4H-Ge (P63/mmc) (+1% biaxial strain in the (0001) plane) was studied in DFT (PBEsol), where its strain perpendicular to the (0001) plane equals -0.514 %. Within GFN1-xTB (tight binding), CaGa4O7 (C2/c) (-2% uniaxial strain along [001]) is found to have a cell volume per atom of 13.1 Å3/atom. Measurements on unstrained CaGa4O7 (C2/c) find a volume of 13.36 Å³/atom (diffraction). Within optB88-vdW, Ag2GeS3 (Cc) is found to have a cell volume per atom of 23.1 Å3/atom. In experiments on Ag2GeS3 (Cmc21), the volume is 22.06 Å³/atom (diffraction). rock-salt GeS (Fm-3m) was studied in DFT (r2SCAN), where its cell volume per atom equals 19.6 Å3/atom. When GeS (Pnma) is measured, the volume is 20.48 Å³/atom (diffraction).